DFT results

| formula | space group | case | measured | method | remark | net spin moment [μB per atom] |
|---|---|---|---|---|---|---|
| Fe4Ni8As5 | C2/m, monoclinic | - | - | DFT (PBE) | - | 0.00 |
| ZrVS4 | P-6m2, hexagonal | at the lattice parameters of ZrMoS4 | - | DFT-LDA | doubtful | 0.08 |
| Ba4GdAs2P2 | Cmce, orthorhombic | - | - | PBE+U | - | 0.81 |
| PtFe3 | P4/mmm | on the lattice of MnFe3 | unstrained Fe0.75Pt0.25 (Pm-3m): saturation moment per atom 2.15 μB | WC | - | 1.62 |
| Be4MnZn | F-43m | - | - | PW91 | - | 0.44 |
| Sr3FeTeO7 | I4mm | - | - | DFT (PBE) | - | 0.38 |
| Gd2Au2Al6Si3 | I4mm, tetragonal | - | - | PBE+U | - | 1.12 |
| FeGa2Se4 | P-42m, tetragonal | - | - | DFT (PBEsol) | not the ground state | 0.57 |